Simulation summary

orthorhombic TaW4Nb3 (Cmmm) / PET-OMat-S (machine-learned potential) / volume: 17.1 Å³/atom
rhombohedral CoNi2Al (R-3m) / EAM (force field) (remark: doubtful: it relaxed to a cell whose proportions differ from the given one's by over 8%) / volume: 12.1 Å³/atom
rutile VO2, -0.5% uniaxial deformation along [001] / PET-OMat-S (machine-learned potential) (remark: doubtful: it relaxed to a cell whose proportions differ from the given one's by over 8%) / volume: 10.3 Å³/atom; vs observed: unstrained VO2 (P42/mnm): volume = 9.77 Å³/atom (diffraction)
Sn2GeSi7 (R3m) / PET-OMAD-S (machine-learned potential) / volume: 22.9 Å³/atom